Computed values

monoclinic Ni2RhTe4 (nickel rhodium telluride) (C2/m) by MACE-MPA-0 (machine-learned potential) → polycrystalline shear modulus in the Voigt-Reuss-Hill approximation 31.05 GPa, Young's modulus E in the Hill approximation 82.62 GPa, highest zone-center phonon frequency of the computed cell 175.7 cm⁻¹, excess enthalpy over a mechanical mixture of C2/m Rh3Te4 and C2/m Ni3Te4 2.605 meV atom⁻¹
CoV2O6 (C2/m), neutral Co-on-V antisite, 27-atom cell by DFT-PBEsol → total magnetization of the cell 11 μB, largest atomic spin magnetic moment 2.350 μB
Pb4SeTe3 (P4/mmm), Sb substituting for Te (site 2 of 2), 8.33% Sb by r²SCAN0 (remark: doubtful) → total magnetization of the cell 0.249 μB, largest atomic spin magnetic moment 0.066 μB
rhombohedral ordered Ga0.2Al0.8P(11-20) slab (R3m), 7.8 Å slab by SCAN → computed lowest direct band-gap energy E_dir 1.865 eV
hexagonal rhodium monoboride(10-10) slab (P6_3/mmc), 11.6 Å slab by DFT-r2SCAN → N(E) within ~0.2 eV of EF 0.183 states/eV per atom
monoclinic ordered Sc0.6In0.4N (C2/m), point defect Ti_In, on 1 of 6 sublattice sites by DFT (LDA) (remark: doubtful) → total magnetization of the cell 0.239 μB, largest atomic spin magnetic moment 0.109 μB
In (Im-3m), (111) surface, 4.3 Å film by DFT-PBEsol → computed bandgap 0.00 eV; vs measured: bulk In (I4/mmm): band gap = 0 eV (a metal, no gap)
rhombohedral strontium nitride fluoride (R-3m) by PET-MAD-S 1.6 (machine-learned potential) → polycrystalline shear modulus in the Voigt-Reuss-Hill approximation 41.45 GPa, Young's modulus E in the Hill approximation 100.2 GPa, elastic stiffness coefficient c11 121.6 GPa, elastic stiffness coefficient c12 32.41 GPa, elastic stiffness coefficient c13 25.45 GPa, elastic stiffness coefficient c33 107.4 GPa
B3 aluminium arsenide(110) slab, 22.3 Å slab by DFT-PBE → surface energy per unit area 0.71 J/m^2
monoclinic zirconium disulphide (P2_1/c) by r²SCAN+D3(BJ) → V/N 20.3 Å^3/atom
gamma-tellurium(IV) oxide (P2_12_12_1) by DFT-PBE → heat of formation -1.03 eV per atom; vs measured: TeO2 (P41212): formation enthalpy = -77.3 kcal/mol (298 K)
tetragonal stannic sulfide (I4_1/amd), point defect As_S, on 1 of 16 sublattice sites by DFT-PBE (remark: doubtful) → total magnetization of the cell 0.333 μB, largest atomic spin magnetic moment 0.068 μB
tetragonal ordered Ba0.1Sr0.1Ca0.8 (P4/m) by PET-OMAD-S (machine-learned potential) → V/N 43.2 Å^3/atom
trigonal MgZn2O3 (magnesium zinc oxide) (P3m1), (0001) biaxial strain ε = +0.75% (a {111} plane of the underlying cubic structure) by DFT-PBE → computed largest gap near EF 1.205 eV, computed highest occupied to lowest unoccupied eigenvalue gap 1.205 eV; vs measured: MgZn2O3 (alloy, P63mc): band gap = 3.99 eV (film, optical transmission)
monoclinic LiCoF4 (lithium cobalt fluoride) (P2_1/c), (010) surface, 4.8 Å slab by DFT-HSE06 (remark: not the ground state) → ionization potential (IP) 10.31 eV
Zr4Ru2N (Fd-3m) by WC → computed highest occupied to lowest unoccupied eigenvalue gap 0.000 eV